crystal; symmetry; case; functional; remark; result; lab value
NaGaSe₂ (sodium gallium selenide); Pna2₁, orthorhombic; (100) facet; r²SCAN+rVV10; -; surface energy 0.43 J/m^2; -
Bi₃SBr₇; P3m1, trigonal; (0001) facet; r²SCAN+D4; -; surface energy 0.08 J/m^2; -
Co₂FeSi (cobalt iron silicide); Cmcm, orthorhombic; (110) facet; r²SCAN; -; WF 4.50 eV; -
CsTaMoSe₂S₂; Pmm2, orthorhombic; -; r²SCAN+rVV10; -; theoretical energy band gap 1.29 eV; -
Cs₂S (cesium sulfide); I4/mcm, tetragonal; -; r²SCAN+rVV10; -; mean atomic volume 41.5 Å3/atom; Cs2S (Pnma): volume 39.93 Å³/atom (diffraction)
B7O2N5F2; P21/m; -; HSE; -; theoretical minimum direct band gap 5.87 eV; -
LiVMoS₄ (lithium vanadium molybdenum sulfide); Pmma, orthorhombic; -; r²SCAN; -; "shear modulus μ 44 GPa; Young's modulus (Y) 109 GPa"; -
L10 PdAg; P4/mmm, tetragonal; -; r²SCAN; -; "D_calc 11.12 g/cm^3; formation energy with respect to competing phases 16 meV atom⁻¹; cohesive energy (E_coh) 3.55 eV/atom; density of states at the Fermi level 0.37 per eV per atom"; -
Ta₂Os₅GeB₂; P4/mbm, tetragonal; (110) facet; GGA-PBEsol; -; WF 4.65 eV; -
NiAs-type BaO; P6₃/mmc, hexagonal; -; HSE; -; theoretical energy band gap 3.81 eV; BaO (rocksalt, Fm-3m): band gap 4.0 eV
spinel MgGa₂O₄; -; (311) facet; r²SCAN; may be polar; surface energy 1.66 J/m^2; -
K₂Si₃O₇; Cmc2₁, orthorhombic; -; r²SCAN; -; "D_calc 2.33 g/cm^3; formation energy with respect to competing phases 33 meV atom⁻¹; cohesive energy (E_coh) 5.75 eV/atom"; -
LaNd₃Ag₄Cl₁₆ (lanthanum neodymium silver chloride); P4̄, tetragonal; (101) facet; r²SCAN+rVV10; -; surface energy 0.36 J/m^2; -
Li₅Hf₁₃N₁₆ (lithium hafnium nitride); P2/m, monoclinic; (001) facet; r²SCAN; -; WF 2.75 eV; -
WB₄ (tungsten boride); R3̄m, rhombohedral; -; r²SCAN+rVV10; -; "D_calc 9.15 g/cm^3; formation energy with respect to competing phases 54 meV atom⁻¹; cohesive energy (E_coh) 6.91 eV/atom; density of states at the Fermi level 0.12 per eV per atom"; WB4 (P63/mmc): density 10.158 g/cm³
Na₂MgSnSe₄ (sodium magnesium tin selenide); I4̄2m, tetragonal; -; GGA-PBEsol; -; "shear modulus μ 11 GPa; Young's modulus (Y) 28 GPa"; -
CaNd₃Ru₄O₁₂ (calcium neodymium ruthenium oxide); Pm, monoclinic; (111) facet; r²SCAN; -; surface energy 1.52 J/m^2; -
Cd2In2Te5; P21; -; r²SCAN+rVV10; -; formation energy per atom -0.47 eV/atom; -
TiVP4; Cm; (001) surface; r²SCAN; -; surface energy 1.28 J/m^2; -
ZrVReO₈ (zirconium vanadium rhenium oxide); P2₁, monoclinic; -; r²SCAN+rVV10; -; "D_calc 5.55 g/cm^3; formation energy with respect to competing phases 78 meV atom⁻¹; cohesive energy (E_coh) 6.22 eV/atom"; -
TiVN₂ (titanium vanadium nitride); R3̄m, rhombohedral; without spin polarization; r²SCAN; -; "D_calc 5.83 g/cm^3; cohesive energy (E_coh) 6.29 eV/atom; density of states at the Fermi level 0.539 per eV per atom"; -
Tl₂TiO₃ (thallium titanium oxide); Pnma, orthorhombic; (101) facet; r²SCAN; -; surface energy 0.20 J/m^2; -
Ti₉Si₁₂Se₂S; Pmmn, orthorhombic; -; r²SCAN; -; mean atomic volume 15.0 Å3/atom; -
MoTe₂ (molybdenum telluride); P6̄2c, hexagonal; (0001) facet; r²SCAN+rVV10; -; ionization potential (IP) 5.08 eV; MoTe2 (P63/mmc): ionisation energy 4.9 eV ((0001) face, photoemission)
InSiSe₃; P3̄1m, trigonal; -; r²SCAN+rVV10; -; formation energy per atom -0.62 eV/atom; -
EuZnIn₁₂Se₇S₇; R3, rhombohedral; -; r²SCAN+rVV10; the magnetic order is undecided; magnetic moment per atom 0.25 μB/atom; -
BaThO3; Pnma; site: Th; r²SCAN+U ΔSCF, scaled to measurement; -; estimated lowest 4f→5d absorption energy of Ce³⁺ 2.93 eV; -
Li₁₂Cu₁₀Te₁₁ (lithium copper telluride); P1, triclinic; -; r²SCAN; -; clamped-ion permittivity ε∞ computed with the r2SCAN functional 8.99; -
Li₈Ti₁₈N₂₇ (lithium titanium nitride); P3̄1m, trigonal; -; r²SCAN; -; "D_calc 4.13 g/cm^3; formation energy with respect to competing phases 63 meV atom⁻¹; cohesive energy (E_coh) 5.83 eV/atom; density of states at the Fermi level 0.15 per eV per atom"; -
CaY8PtTe8; R-3; -; r²SCAN+rVV10; -; "shear modulus μ 34 GPa; Young's modulus (Y) 85 GPa"; -
BaSrSc₆Ti₂Os₆Sb₂; P4mm, tetragonal; -; r²SCAN; -; "D_calc 8.60 g/cm^3; formation energy with respect to competing phases 6 meV atom⁻¹; cohesive energy (E_coh) 5.79 eV/atom; density of states at the Fermi level 0.48 per eV per atom"; -
intermetallic Y₅Cu₄Bi₃; P3̄m1, trigonal; elements: metals; r²SCAN; -; minimum swap energy ΔE_swap over pairs of unlike atoms 1.55 eV; -